First-principles data

With PW91, we obtain for α-MgH2 in P42/mnm (at 8 GPa) a theoretical lowest direct band-gap energy E_dir of 4.926 eV.

Calculations on Mo2VReS8 in P-6m2 ((0001)-plane biaxial strain: +2%) with PBE+D3(BJ) yield an electronic density of states near the Fermi level (within about 0.4 eV) of 0.337 states/eV per atom, a largest atomic spin magnetic moment of 0.611 μB, an E(ε) − E(0) of 8.104 meV atom⁻¹ and a mean in-plane stress (negative in compression) of 4.058 GPa.

Calculations on Co3Ir2Si10 in R-3m ((010)-plane biaxial strain: -0.8%) with r2SCAN yield an average volume per atom of 13.4 Å^3/atom.

With PBE, we obtain for Ge3Si3N8 in Cc (+2% biaxial strain in the (010) plane) an average volume per atom of 12.0 Å^3/atom.

As measured, unstrained SiO2 (P3221) has a volume of 12.57 Å³/atom (diffraction). With vdW-DF2, we obtain for SiO2 in Pna21 (-3% biaxial strain in the (001) plane) an average volume per atom of 13.3 Å^3/atom.

Calculations on Cs2Cr2P2O7 in Imm2 with PBE+U yield a lattice constant a of 5.368 Å, a lattice parameter b of 10.61 Å and a c-axis lattice parameter of 9.384 Å.

Calculations on Fe2GeO5 in Cmc21 with r2SCAN yield a largest atomic spin magnetic moment of 4.030 μB.

With PBE+D3, we obtain for Na2ZnGeO4 in C2221 (remark: doubtful: it relaxed to a cell whose proportions differ from the given one's by over 8%) an E_form of -1.77 eV per atom.

With AM05, we obtain for FeB-type hafnium monosilicide in Pnma ((001)-plane biaxial strain: +0.5%) an electronic density of states near the Fermi level (within about 0.2 eV) of 0.221 states/eV per atom.

Calculations on CdI2-type tin diselenide ((0001)-plane biaxial strain: +2.4%) with revPBE+D3(BJ) yield an E(ε) − E(0) of 9.164 meV atom⁻¹ and a mean in-plane stress (negative in compression) of 2.373 GPa.

With MACE-MPA-0 (machine-learned potential), we obtain for W2GeSiO8 in Cmmm a Voigt–Reuss–Hill shear modulus of 81.33 GPa, an E_VRH of 215.9 GPa, a Poisson's ratio (Hill) of 0.327, an aggregate compressional wave velocity VP of 6.358 km s⁻¹, a transverse sound velocity vt of the polycrystalline aggregate of 3.222 km s⁻¹ and a Debye characteristic temperature from elastic data of 490.5 K.

Calculations on YNi2Si2 in I4/mmm (+1.6% uniaxial strain along [100]) with PBEsol yield a theoretical Eg of 0.00 eV.

When GeO2 (rutile, P42/mnm) is measured, the band gap is 4.68 eV. With HSE06, we obtain for β-quartz germanium dioxide in P6222 a theoretical lowest direct band-gap energy E_dir of 5.319 eV.

With PBEsol, we obtain for SnSiO4 in P321 a ρ of 2.965 g/cm^3, a mean nearest-neighbour (NN) spacing of 1.751 Å, a lattice constant a of 5.336 Å, a c-axis lattice parameter of 9.576 Å and a ⟨d⟩ from the Sn site to its 4 NNs of 1.933 Å.

With PBEsol, we obtain for TiMoN2 in P-6m2 ((0001)-plane biaxial strain: -1%) a lattice strain Δd/d0 of the (0001) planes of 0.393 %.

Calculations on BaSrTi2O6 in Fm-3m (+3% uniaxial strain along [111], other dimensions held) with CHGNet 0.3.0 (machine-learned potential) yield an E(ε) − E(0) of 9.247 meV atom⁻¹ and a longitudinal stress in uniaxial tension (+) or compression (−) of 7.594 GPa.